| Crystal | Space group | System | Functional | Remark | Result | expt. |
|---|---|---|---|---|---|---|
| TiSn3S8 | P3m1, no. 156 | P incorporated on the S sublattice (site 6 of 8), 1 out of 24 | r²SCAN+D3(BJ) | - | lattice parameter a 3.601 angstrom; unit-cell parameter c 23.69 angstrom; mean distance between the dopant and its 3 nearest neighbours 2.594 angstrom; volume change per atom -0.135 % | - |
| BaMg2AuAg | I4mm | - | PET-OMAD-S (machine-learned potential) | - | C44 19.24 GPa; polycrystalline Poisson's ratio ν (Hill average) 0.336; longitudinal wave velocity of the polycrystalline aggregate 3.118 km/s; vt (polycrystal) 1.550 km/s; ΘD (elastic) 177.1 K | - |
| Mg2InGa | F222, no. 22 | - | r²SCAN+D3(BJ) | doubtful | electronic density of states near the Fermi level (within about 0.4 eV) 0.368 states/eV per atom | - |
| HfO2 | P42/nmc, no. 137 | Ir incorporated on the Hf sublattice, 1 out of 8 | DFT (r2SCAN) | - | net spin magnetisation per cell 1 μ_B; highest spin moment of any atom 0.579 μ_B | - |
| Ca5Zn2Al | Fmmm, no. 69 | Sn incorporated on the Zn sublattice, 1 out of 8 | DFT (r2SCAN) | - | electronic density of states near the Fermi level (within about 0.4 eV) 0.759 states/eV per atom | - |
| MnSb2O6 | P-31m, no. 162 | neutral Mn interstitial, supercell of 27 atoms | PBE0-1/3 | - | theoretical maximum gap around the Fermi energy 2.858 eV; theoretical E_LUMO − E_HOMO 2.858 eV; net spin magnetisation per cell 20 μ_B; highest spin moment of any atom 4.387 μ_B | MnSb2O6 (P321): band gap 1.78 eV (nanostructure, photoacoustic spectroscopy) |
| Ru4NiSi5 | C2/m, no. 12 | - | PET-OMat-S (machine-learned potential) | without LO-TO splitting | maximum zone-center phonon frequency (no LO-TO splitting) 342 cm^-1 | - |
| SrScCuTe3 | P21/m | (010) surface, 10.5 Å film | hybrid DFT (HSE06) | - | theoretical min. direct gap 1.347 eV | - |